Simulation summary

triclinic C12H19CuN5O2S [P-1, #2] | r²SCAN+rVV10 | atomic volume 9.0 Å³/atom
monoclinic Al2TeSeCl2 [Cm, #8] | r²SCAN+rVV10 | atomic volume 28.6 Å³/atom
CaLa6Co2 [Immm] | r2SCAN meta-GGA | atomic volume 31.4 Å³/atom
tetragonal BiSc4Te3 [I4/mmm, #139] | r²SCAN+rVV10 | atomic volume 25.6 Å³/atom
rhombohedral Na2InNpCl6 [R3, #146] | r²SCAN+U | atomic volume 29.3 Å³/atom
beta-Sn2P2O7 | r2SCAN meta-GGA | atomic volume 15.2 Å³/atom; vs observed: volume 15.01 Å³/atom (93 K, diffraction)
monoclinic Sc3Mg7 [C2/m, #12] | r2SCAN meta-GGA | atomic volume 22.9 Å³/atom
cubic TiVWAl [F-43m, #216] | r2SCAN meta-GGA | atomic volume 15.2 Å³/atom
monoclinic SrPb2MnCl8 [P2/m, #10] | r²SCAN+U+rVV10 | atomic volume 29.0 Å³/atom
orthorhombic Tb3SbO7 [Cmcm, #63] | r2SCAN meta-GGA | atomic volume 13.4 Å³/atom
orthorhombic Co2PaReO8 [Cmmm, #65] | r²SCAN+U | atomic volume 11.8 Å³/atom
rhombohedral Sr8AsP3I4 [R-3m, #166] | r²SCAN+rVV10 | atomic volume 34.5 Å³/atom
Ca3AgGe3 [C2/m] | r2SCAN meta-GGA | atomic volume 23.4 Å³/atom
monoclinic C10H18CdO9 [C2/c, #15] | r²SCAN+rVV10 | atomic volume 8.8 Å³/atom
tetragonal MnRh2Ir5 [I4/mmm, #139] | r2SCAN meta-GGA | atomic volume 13.9 Å³/atom
Cs2RbO [C2/m] | r²SCAN+rVV10 | atomic volume 49.6 Å³/atom
trigonal Ni2GaAl2 [P-3m1, #164] | r2SCAN meta-GGA | atomic volume 13.6 Å³/atom
orthorhombic Ba5Bi3O11 [Amm2, #38] | r2SCAN meta-GGA | atomic volume 18.5 Å³/atom
monoclinic Na2Ti3Cl8 [C2/m, #12] | r²SCAN+U | atomic volume 24.5 Å³/atom; vs observed: Na2Ti3Cl8 (R-3m): volume 24.20 Å³/atom (diffraction)
tetragonal Ti3TaCo2 [P4/mmm, #123] | r2SCAN meta-GGA | atomic volume 14.8 Å³/atom
orthorhombic Sc4NiSi8 [Pmm2, #25] | r2SCAN meta-GGA | atomic volume 16.2 Å³/atom
Hf5ZrN5 [C2/m] | r2SCAN meta-GGA | atomic volume 12.7 Å³/atom
monoclinic Na2CuPt2O6 [C2/m, #12] | r2SCAN meta-GGA | atomic volume 12.0 Å³/atom
cubic Fr2KZnF6 [Fm-3m, #225] | r2SCAN meta-GGA | atomic volume 18.9 Å³/atom
orthorhombic Tl2AgMgBr5 [Cmc2_1, #36] | r²SCAN+rVV10 | atomic volume 29.1 Å³/atom
Ba3Y2OsO9 [P-3m1] | r2SCAN meta-GGA | atomic volume 15.4 Å³/atom
monoclinic Na2BaPuCl8 [P2/m, #10] | r²SCAN+rVV10 | atomic volume 26.7 Å³/atom
monoclinic Na2MnGa2O6 [C2/m, #12] | r²SCAN+U | atomic volume 10.9 Å³/atom
cubic Sc12Ni6Si [Im-3, #204] | r2SCAN meta-GGA | atomic volume 18.7 Å³/atom
YB [P4/mmm] | r2SCAN meta-GGA | atomic volume 18.5 Å³/atom
tetragonal CaPt2Zn2 [I4/mmm, #139] | r2SCAN meta-GGA | atomic volume 18.3 Å³/atom
NdRuGe [P4/nmm] | r2SCAN meta-GGA | atomic volume 21.2 Å³/atom